DFT results

According to optB86b-vdW, orthorhombic LaCu₄Ni [Cmmm, orthorhombic] has an average DOS within approximately ±0.4 eV of the Fermi level of 0.546 states/eV per atom and a mixing enthalpy with respect to P6/mmm LaNi₅ and P6/mmm LaCu₅ of -19.21 meV atom⁻¹.
According to DFT (PBEsol), a neutral As vacancy (site 2 of 2) in Ga5P3As2 [Cm] (30-atom cell) (remark: doubtful) has a total magnetization of the cell of 0.105 μ_B and a maximum local spin moment of 0.015 μ_B.
At the revPBE level, a C49-titanium disilicide(001) slab (thickness t = 8.9 Å) shows an average DOS within approximately ±0.2 eV of the Fermi level of 0.345 states/eV per atom.
At the MACE-MPA-0 (machine-learned potential) level, Au at the Pt position (AuPt) in orthorhombic Na₂Pt [Cmcm, orthorhombic] (+1.5% (101̄0) epitaxial strain, dopant fraction 1/8) shows a ΔE_sub of -1.14 eV.
According to DFT (PBEsol), hexagonal tungsten mononitride [P6₃mc, hexagonal] has a cell parameter a of 2.888 Å and a lattice parameter c of 6.417 Å.
According to DFT (PBEsol), the (11-20) surface of NaBeAs [P63/mmc] (3.8 Å film) has a surface energy per unit area of 0.84 J m-2.
According to DFT (PBE), Cu at the Zn position (CuZn) (site 5 of 5) in monoclinic MgZn₅O₆ [Cm, monoclinic] (1/15 substitution) has a ΔE_sub of 2.60 eV.
At the RPBE level, the (001) surface plane of osbornite (titanium(III) nitride) (thickness t = 12.6 Å) shows an average DOS within approximately ±0.2 eV of the Fermi level of 0.357 states/eV per atom.
At the DFT (PBEsol) level, a thin (110)-oriented layer of Fe₃Ga (~8 Å thick) shows a magnetic moment of 1.67 μB per atom.
At the DFT (LDA) level, a 2D sheet of hafnium(IV) telluride (remark: doubtful) shows an electron work function of 4.85 eV.
According to DFT (LDA), a 2D sheet of r-boron nitride [R3m, rhombohedral] (1-layer) has an electron effective mass m* of 0.92 m0.
At the SCAN level, a 2D sheet of rhombohedral GST-124 [R3m, rhombohedral] (1-layer) (remark: doubtful) shows an EA of 4.29 eV.
According to r2SCAN+D3(BJ), P substituting for S in 1T-TaS2 [P-3m1] (1 in 18) has an average DOS within approximately ±0.4 eV of the Fermi level of 0.425 states/eV per atom.
According to DFT (LDA), monoclinic niobium oxydiiodide [C2, monoclinic] (remark: doubtful) has an average volume per atom of 25.5 A^3/atom.
According to r2SCAN+SOC, Zr3Ta2C5 [C2/m] has an average DOS within approximately ±0.4 eV of the Fermi level of 0.257 states/eV per atom.
According to DFT (PBEsol), an orthorhombic sodium bismuth disulfide(100) slab [Fdd2, orthorhombic] (thickness t = 9.9 Å) has a mean nearest-neighbor separation of 2.683 Å, an extent of the slab's atomic coordinates along the surface normal of 7.960 Å and a shortest nearest-neighbor distance of 2.616 Å.
At the DFT (PBEsol) level, a trigonal In₃AlP₄(112̄0) slab [P3m1, trigonal] (thickness t = 10.2 Å) shows a surface energy per unit area of 0.64 J m-2.
According to revPBE, cubic CsRbSnI₆ [F4̄3m, cubic] has a highest Γ-point phonon frequency of the simulation cell of 145.4 cm⁻¹.
At the DFT (r2SCAN) level, the (010) surface of AuCu4Al5 [Cm] (8.2 Å film) shows an electron work function of 4.80 eV.
According to DFT (r2SCAN), monoclinic Hg₉Zn₉P₂S₁₆ [Cm, monoclinic] (pair in the middle configuration) (remark: doubtful: the reference from which the result counts may be unsound) has a pair interaction energy (negative = attractive) of -0.237 eV.
At the DFT (r2SCAN) level, neutral interstitial O (Oᵢ) in tetragonal Zn₄SnSiO₈ [I4̄, tetragonal] (pure-element reservoirs, 28-atom supercell) (remark: doubtful: it includes the strain energy of another functional's geometry) shows an E_form of 1.77 eV.
At the DFT (PBEsol) level, rhombohedral Ga₂Al₃P₄As [R3m, rhombohedral] shows a VRH shear modulus G of 46.83 GPa, a VRH Young's modulus of 118.3 GPa, a single-crystal elastic constant C11 of 155.1 GPa, a single-crystal elastic constant C12 of 52.46 GPa and a single-crystal elastic constant C13 of 42.56 GPa.
According to DFT (PBE), Cd at the Na position (CdNa) in tetragonal sodium iron arsenide [P4/nmm, tetragonal] (1/8 substitution) has an average DOS within approximately ±0.4 eV of the Fermi level of 0.674 states/eV per atom, a total magnetization of the cell of 0.000 μ_B and a maximum local spin moment of 1.841 μ_B.
Measurements on bulk LiCl (Fm-3m) find an optical gap of 8.6 eV (lowest absorption peak). At the HSE06@PBE level, a B1 lithium chloride(110) slab (thickness t = 14.3 Å) shows a theoretical direct band gap of 6.404 eV.
At the PBE+D3(BJ) level, monoclinic HfZrS₄ [P2/m, monoclinic] shows an average volume per atom of 21.7 A^3/atom.
According to DFT (PBE), tetragonal TaVRu₂ [P4/mmm, tetragonal] (remark: doubtful: it includes the strain energy of another functional's geometry) has an E_form of -0.27 eV/atom.
According to LAK, a tetragonal NaMgAs(101) slab [P4/nmm, tetragonal] (thickness t = 11.2 Å) has a VBM depth below vacuum of 5.04 eV.
According to PET-OMat-S+D3(BJ) (machine-learned potential), a neutral vacant In site (VIn) in rhombohedral InGaSe₂ [R3m, rhombohedral] (pure-element reservoirs, 28-atom supercell) has an E_form of 2.82 eV.
According to DFT (PBEsol), MgTaVO6 [Amm2] has a VRH shear modulus G of 19.57 GPa, a VRH Young's modulus of 53.17 GPa, a highest Γ-point phonon frequency of the simulation cell of 989.0 cm⁻¹, a mixing enthalpy with respect to Amm2 MgV₂O₆ and Amm2 MgTa₂O₆ of 11.11 meV atom⁻¹, a Voigt-Reuss-Hill Poisson ratio ν_VRH of 0.358 and a v_L (polycrystal) of 4.622 km/s.
At the PET-OMat-S (machine-learned potential) level, Fe at the Pt position (FePt) (site 3 of 3) in trigonal Pt₃Se₄Te₂ [P3m1, trigonal] (1/12 substitution) (remark: doubtful: it includes the strain energy of another functional's geometry) shows a ΔE_sub of 0.64 eV.
Experimentally, FePd3 (Pm-3m) has a formation enthalpy of -63.99 kJ/mol, or -0.1658 eV/atom (high-temperature direct synthesis calorimetry). At the PET-OMat-S (machine-learned potential) level, L12 FePd3 [Pm-3m] shows an E_form of -0.11 eV/atom.
At the DFT (PBE) level, a WC-type zirconium monotelluride(112̄0) slab (thickness t = 7.6 Å) shows a surface energy per unit area of 1.01 J m-2.